First-principles data

According to PBE+U, BaLa2Ni2O7 [I4/mmm] has a net moment of 0.17 μB per atom. At the DFT (PBEsol) level, α-LiAlO2 [R-3m] (+1% biaxial strain in the (0001) plane, other dimensions held) shows a lowest optical phonon at the zone centre (negative if imaginary) of 244.7 cm⁻¹ and a mean electronic relative permittivity of 3.129. At the DFT (PBEsol) level, AlBGa4N6 [P3m1] shows a mean electron mass of 0.26 electron masses. At the PET-MAD-S 1.6 (machine-learned potential) level, ordered Sn0.5Ge0.5 [P-3m1] shows an energy of formation of 0.03 eV per atom. According to MACE-MPA-0 (machine-learned potential), C2NbSi [P6_3mc] has an elastic constant C44 of 42.95 GPa, a Poisson's ratio (Hill average) of 0.323, a longitudinal speed of sound in a polycrystal of 6.355 km/s, a transverse speed of sound in a polycrystal of 3.250 km/s and an elastic Debye temperature of 463.8 K. At the GFN1-xTB (tight binding) level, GeN4Si2 [R3m] (biaxial ε_∥ = +1.2%, (11-20) plane) shows a calculated band gap of 2.56 eV. At the HSE06 hybrid DFT level, a two-dimensional structure of SSc2SeTe shows a calculated band gap of 1.77 eV. At the DFT (PBE) level, Br8Li6Mg [Fm-3m] (fixed Li6MgCl8 cell) shows a calculated band gap of 5.01 eV. According to revPBE, ordered Ba0.5Sr0.5RuO3 [Imm2] has a density of states within about 0.2 eV of the Fermi level of 0.403 states/eV per atom, a spin polarisation near the Fermi level of -41.35 % and a largest spin moment on one atom of 1.253 μB. At the SevenNet-0 (machine-learned potential) level, La2Fe3AuSi4 [P-4m2] (remark: not the ground state) shows a shear modulus (Hill average) of 40.10 GPa, a Young's modulus (Hill average) of 107.4 GPa, an elastic constant C11 of 180.7 GPa, an elastic constant C12 of 85.92 GPa, an elastic constant C13 of 88.76 GPa and an elastic constant C33 of 130.1 GPa. According to DFT (PBEsol), NiCuSe2S2 [P2/m] (+2.25% shear strain between [010] and [100]) has a density of states within about 0.2 eV of the Fermi level of 0.547 states/eV per atom, an energy relative to the unstrained cell of 0.437 meV/atom and a shear stress of 0.343 GPa. At the DFT-LDA level, CoFeO6Pb2 [Fm-3m] (pressurized to 4 GPa) shows a density of states within about 0.2 eV of the Fermi level of 0.634 states/eV per atom, a spin polarisation near the Fermi level of -13.79 % and a largest spin moment on one atom of 2.306 μB. At the PBE+D3(BJ) level, BiSbSTe2 [Cm] (-0.8% biaxial strain in the (100) plane) shows a volume of 29.4 Å³ per atom. At the HSEsol level, ordered Ge0.75Si0.25C [P3m1] shows a calculated band gap of 1.80 eV. At the DFT (PBE) level, NbWTi2O8 [P2/m] (-2% biaxial strain in the (010) plane) shows a density of states within about 0.4 eV of the Fermi level of 0.565 states/eV per atom, an energy relative to the unstrained cell of 11.38 meV/atom and a mean in-plane stress, positive in tension of -7.372 GPa. At the EAM (force field) level, NiAg [P4/mmm] shows a shear modulus (Hill average) of 37.53 GPa, a Young's modulus (Hill average) of 102.5 GPa, an elastic constant C11 of 188.4 GPa, an elastic constant C12 of 80.03 GPa, an elastic constant C13 of 115.0 GPa and an elastic constant C33 of 147.2 GPa. At the DFT (PBEsol) level, Hf3N4 (hafnium(IV) nitride) [I-43d] shows an energy of formation of -1.56 eV per atom. At the DFT (PBE) level, Cr2P4Si [Pnma] shows a largest spin moment on one atom of 0.000 μB. Experiment gives GaTe0.5Se0.5 (alloy, monoclinic, C2/m) a band gap of 1.8 eV (nanostructure, photoluminescence). According to PBEsol+D3(BJ), Ga2TeSe [P-6m2] has a calculated band gap of 0.23 eV. At the PBE+D3(BJ) level, ordered AsSbS1.5Te1.5 [C2/m] shows a lowest optical phonon at the zone centre (negative if imaginary) of 30.85 cm⁻¹. According to DFT (PBE), ordered MgGe0.5Si0.5N2 [Pc] (+0.75% [010] uniaxial strain) has a hole mass (harmonic mean over directions) of 1.681 m_e, an energy relative to the unstrained cell of 0.436 meV/atom and a uniaxial stress, positive in tension of 1.700 GPa. According to DFT (PBE), InSbSe4 [Cmmm] has an energy of formation of -0.08 eV per atom. At the DFT (PBE) level, Ge2HfZrO6 [I4mm] (at 6 GPa) shows a hole mass (harmonic mean over directions) of 0.692 m_e. According to DFT (PBE), B2CCdGe [Pmn2_1] (remark: doubtful: it includes the strain energy of another functional's geometry) has an energy of formation of 0.55 eV per atom. According to GFN1-xTB (tight binding), ordered Sn0.125Si0.375Ge0.5 [R3m] (biaxial ε_∥ = -3.6%, (10-10) plane) has a density of states within about 0.2 eV of the Fermi level of 0.090 states/eV per atom, an energy relative to the unstrained cell of 25.75 meV/atom and a mean in-plane stress, positive in tension of -4.682 GPa. At the DFT-LDA level, TaVO5 [Pm] (at 9 GPa) shows a lattice constant a of 3.647 Å, a lattice constant b of 3.509 Å, a lattice constant c of 5.957 Å, a density of 6.795 g/cm³ and a mean distance to the nearest neighbour of 1.809 Å. At the DFT-LDA level, ordered PbZr0.5Ti0.5O3 [P4/mmm] (P4/mmm symmetry prior to optimization) shows a mean electron mass of 0.27 electron masses. According to DFT (PBEsol), NaMnF3 (sodium manganese trifluoride) [Pm-3m] has a largest spin moment on one atom of 4.046 μB and a highest zone-centre vibration of the computed cell of 520.4 cm⁻¹. At the DFT-LDA level, AlCo2Ir [Immm] shows a calculated band gap of 0.00 eV. At the DFT (PBE) level, BiLaO6Sr2 [P4/mmm] (remark: doubtful) shows a density of states within about 0.2 eV of the Fermi level of 0.260 states/eV per atom. According to DFT (PBE), As4LaMn4Rb [C2/m] (shear strain of +4.5% between the [010] and [001] directions) (remark: doubtful) has a density of states within about 0.2 eV of the Fermi level of 0.229 states/eV per atom. According to DFT (PBE), CuMgSe2 [P3m1] has an energy of formation of -0.60 eV per atom.